Calculated properties

When hawleyite (CdS) is calculated with vdW-DF2, the volume is 28.0 Å³/atom. Measurements on it find a volume of 24.81 Å³/atom (diffraction).